First-principles data

| Crystal | Symmetry | System | Theory | Remark | Result | lab value |
|---|---|---|---|---|---|---|
| Ti$_2$ScNaO$_6$ | I$\bar{4}$2m, #121 | - | rSCAN | - | calculated band gap E$_g$ 2.45 eV | - |
| GaIn$_2$N$_3$ | P$\bar{3}$m1, #164 | - | GFN1-xTB (tight binding) | without LO-TO splitting | ω$_{max}$(Γ) 354 1/cm | - |
| titanium orthosilicate | P6$_3$mc, #186 | +1% biaxial strain in the (0001) plane, other dimensions held | DFT-HSE06 | - | calculated band gap E$_g$ 5.66 eV | - |
| SnO2 | P6222 | - | SevenNet-0+D3(BJ) (machine-learned potential) | - | atomic volume 23.0 Å3/atom | SnO2 (P42/mnm): volume = 11.92 Å³/atom (diffraction) |
| B2 cesium bromide | - | - | GW (G0W0@PBE) | - | calculated band gap E$_g$ 6.58 eV | band gap = 7.3 eV |
| rubidium cadmium trifluoride | Pm$\bar{3}$m, #221 | - | HSE06@PBE | - | calculated band gap E$_g$ 5.08 eV | - |
| TlPd$_2$Li | I4/mmm, #139 | - | DFT-PBE | - | a 4.195 Å; length of lattice vector c 7.552 Å; theoretical density 10.60 g/cc; mean NN distance 2.822 Å | a = 4.137, c = 7.318 Å (ternary variant of Al3Ti type) |
| ordered YSc$_{1.5}$In$_{0.5}$N$_3$ | Cm, #8 | -3.6% biaxial strain in the (001) plane | DFT-PBE | - | distance from scandium to the furthest atom in its first coordination sphere 2.295 Å; (001) out-of-plane strain 2.155 % | - |